Task: estimate the PET-OMat-S (machine-learned potential) result for Zr2Ru3PdSi2Ge (Amm2).
Answer: cell volume per atom 15.7 Å3/atom

Q: What does GGA-PBEsol give for Hf2CSe (P63/mmc)?
A: The cell volume per atom is 15.5 Å3/atom.

Task: estimate the PET-OMat-S (machine-learned potential) result for tetragonal Mn-Au-Cu compound MnAuCu (I4mm).
Answer: cell volume per atom 14.7 Å3/atom

Task: estimate the LAK result for tetragonal Cs2TeCl4Br2 (I4/mmm).
Answer: cell volume per atom 33.7 Å3/atom

Task: estimate the PET-OMAD-S (machine-learned potential) result for rhombohedral In4Al3As4Bi3 (R3m).
Answer: cell volume per atom 29.6 Å3/atom

Measurements on I (Cmce) find a volume of 42.63 Å³/atom (diffraction).
Task: estimate the LDA result for tetragonal I (I4/mmm).
Answer: cell volume per atom 35.8 Å3/atom

Q: What does MEAM (force field) give for MnFe3Co2Ni2 (Amm2) (at 10 GPa)?
A: The cell volume per atom is 11.0 Å3/atom.

Q: What does HSE give for trigonal Cr4Mn2CAs (P-3m1)?
A: The cell volume per atom is 11.1 Å3/atom.